* MoVS4 (space group No. 187), (0001) biaxial strain, ε = -2.4%: PBE+D3(BJ) density of states N(E) averaged over approximately EF ± 0.2 eV 0.356 states/eV per atom, spin polarization near the Fermi level -20.06 %, maximum local spin moment 0.487 μ_B, strain energy 16.07 meV/atom, average of the two in-plane principal stresses (tension taken as positive) -6.521 GPa
* CuAu-ordered Ga2PAs (space group No. 115): GGA-PBEsol directional harmonic mean hole mass ⟨1/mh*⟩⁻¹ 0.143 m_0
* V3BiSb (space group No. 166), (0001) biaxial strain, ε = +0.5%: PET-OMat-S (machine-learned potential) strain energy 0.303 meV/atom, average of the two in-plane principal stresses (tension taken as positive) 0.508 GPa
* L12 VRh3, ε_[001] = +2.4%, uniaxial: LDA atomic volume 13.1 Å³/atom; vs experimental value: unstrained VRh3 (Pm-3m): volume = 13.55 Å³/atom (diffraction)
* manganese niobate (space group No. 136), ε_[110] = -1.6%, uniaxial: GGA-PBEsol maximum local spin moment 3.774 μ_B, strain energy 2.852 meV/atom, applied uniaxial stress (σ > 0 for tension) -4.897 GPa
* luzonite-type In3GaAs4 (space group No. 215): PET-OMat-S (machine-learned potential) incompressibility 51 GPa
* cinnabar-type cadmium telluride (space group No. 152), (0001) biaxial strain, ε = -0.75%: Stillinger-Weber (force field) strain energy 0.436 meV/atom, average of the two in-plane principal stresses (tension taken as positive) -0.287 GPa
* half-Heusler ScNiSb: PET-OMAD-S (machine-learned potential) isotropic shear modulus μ (Hill approximation) 62.88 GPa, Young's modulus (Voigt–Reuss–Hill average) 158.0 GPa, c11 197.1 GPa, c12 63.73 GPa, c44 60.48 GPa, ν (Hill average) 0.257
* silica (space group No. 227), at a pressure of 1.5 GPa: WC calculated Eg 5.59 eV; vs experimental value: SiO2 (hexagonal, P3121) at ambient pressure: band gap = 8.9 eV (direct)
* Fe2PtPd2Ni3 (space group No. 25): GGA-PBE calculated Eg 0.00 eV
* chalcopyrite zinc germanium arsenide (space group No. 122): GGA-PBEsol atomic volume 22.4 Å³/atom; vs experimental value: volume = 22.40 Å³/atom (diffraction)
* Ga2AlAs3 (space group No. 9): HSE06@PBE calculated Eg 1.69 eV
* magnesium tin nitride (space group No. 156), at a pressure of 5 GPa: GGA-PBEsol atomic volume 13.5 Å³/atom
* MgZn3S4 (space group Pm), +2.4% uniaxial strain along [010], other dimensions held: GGA-PBEsol avg. NN distance rNN 2.346 Å, smallest first-neighbour distance of sulfur 2.315 Å, longest S bond length in the first coordination shell 2.458 Å
* CdZn3SeTe3 (space group P3m1), at 4.5 GPa: GGA-PBEsol min. optical phonon freq. at Γ (imag. as negative) 18.96 1/cm
* ScPb2NbO6 (space group No. 123): MACE-MPA-0 (machine-learned potential) atomic volume 13.9 Å³/atom
* Mo2SSe2Te (space group No. 156): GW (G0W0@PBE) calculated Eg 0.85 eV
* Be2ZnH6 (space group No. 21): HSE06@PBE calculated Eg 6.35 eV
* Si3ZrO8 (space group Cmmm): r²SCAN formation enthalpy -2.27 eV atom⁻¹
* Ga2Al2GeO8 (space group No. 8), (001) biaxial strain, ε = -0.8%: SevenNet-l3i5 (machine-learned potential) strain energy 1.403 meV/atom, average of the two in-plane principal stresses (tension taken as positive) -2.606 GPa
* Ba2SnTiO6 (space group No. 123), (001) biaxial strain, ε = +4.5%: rigid-ion Morse (force field) strain energy 38.48 meV/atom, average of the two in-plane principal stresses (tension taken as positive) 9.447 GPa
* thallium chloride (space group No. 225): LDA atomic volume 30.2 Å³/atom; vs experimental value: TlCl (Pm-3m): volume = 29.68 Å³/atom (diffraction)
* Sr2HfTiO6 (space group P4/mmm): GGA-PBEsol D_calc 6.463 g cm⁻³, avg. NN distance rNN 2.137 Å, cell length a 5.640 Å, lattice constant c 4.019 Å, average distance from the Hf site to its 6 nearest neighbors 2.035 Å
* aluminum nitride (space group No. 225): HSE06@PBE calculated minimum direct band gap 6.826 eV; vs experimental value: AlN (F-43m): smallest direct gap = 5.93 eV (film, spectroscopic ellipsometry)